Task: estimate the GGA-PBE result for Pt replacing Pd (Pt_Pd) in CaPdBr6 (R-3) (1 out of 4).
Answer: length of lattice vector a 6.710 Å, unit-cell parameter c 18.55 Å, doped-site bond distance d_avg, averaged over the 6 nearest neighbours 2.511 Å and ΔV/V (per-atom volumes) 0.217 %

Q: What does SevenNet-l3i5 (machine-learned potential) give for wurtzite BP (P63mc)?
A: The volume per atom is 11.8 Å³ per atom.
When BP (F-43m) is measured, the volume is 11.68 Å³/atom (diffraction).

Q: What does GGA-PBE give for Y3TlZnP4 (P-43m)?
A: The calculated largest gap near E_F is 1.059 eV and the calculated highest occupied to lowest unoccupied eigenvalue gap is 1.059 eV.

Q: What does GGA-PBEsol give for AlBN2 (Pmc2_1)?
A: The length of lattice vector a is 2.818 Å, the cell length b is 5.023 Å, the unit-cell parameter c is 4.559 Å, the D_calc is 3.386 g cm⁻³, the average nearest-neighbor distance ⟨d_NN⟩ is 1.657 Å and the average distance from N to its 2 nearest neighbors is 1.619 Å.

Q: What does LDA give for Ga3AlN2AsP (Cm)?
A: The volume per atom is 15.3 Å³ per atom.

Task: estimate the GGA-PBEsol result for O replacing N (O_N) (site 1 of 5) in Zr5HfCN5 (P3m1) (1 out of 15).
Answer: density of states N(E) averaged over approximately E_F ± 0.4 eV 0.295 states/eV per atom

Q: What does PET-MAD-S 1.6 (machine-learned potential) give for Nb12Al2GaSn (Fm-3)?
A: The arithmetic mean of the Voigt and Reuss shear moduli is 49.71 GPa, the E_VRH is 132.6 GPa, the highest phonon frequency at q = 0 for the cell used in the calculation is 279.4 cm^-1, the mixing energy relative to Nb6AlGa and Nb6AlSn in the Pm-3 structure is -2.716 meV atom⁻¹, the ν_H is 0.333 and the longitudinal acoustic velocity (polycrystalline average) is 5.014 km/s.

Q: What does rev-vdW-DF2 give for a sheet of In2SeS (R3m) (2 layers)?
A: The ionisation energy is 5.91 eV.

Task: estimate the GGA-PBEsol result for Ir2AlSi2 (P-3m1).
Answer: enthalpy of formation -0.65 eV atom⁻¹

Q: What does GGA-PBE give for Sn substituting for Al (site 2 of 2) in InGaAl2O6 (R3) (1 in 8) (remark: doubtful: it includes the strain energy of another functional's geometry)?
A: The substitution energy E_sub is 5.29 eV.

Task: estimate the PET-OMAD-S (machine-learned potential) result for BAlIn2Sb2As2 (Amm2).
Answer: volume per atom 25.4 Å³ per atom

Task: estimate the GGA-PBEsol result for Mg4SeTe3 (P3m1).
Answer: calculated minimum direct band gap 1.851 eV

Q: What does GGA-PBE give for a neutral Hf vacancy in HfTe2 (P-3m1) (27-atom cell)?
A: The density of states N(E) averaged over approximately E_F ± 0.4 eV is 0.376 states/eV per atom.

Task: estimate the GGA-PBE result for TaNbN (Cm).
Answer: density of states N(E) averaged over approximately E_F ± 0.4 eV 0.385 states/eV per atom

Task: estimate the PET-OMat-S (machine-learned potential) result for the (11-20) face of NiPt (R-3m) (8.0 Å slab).
Answer: E_surf 2.28 J/m2

Q: What does PW91 give for WC-type niobium(III) nitride?
A: The density of states N(E) averaged over approximately E_F ± 0.2 eV is 0.117 states/eV per atom.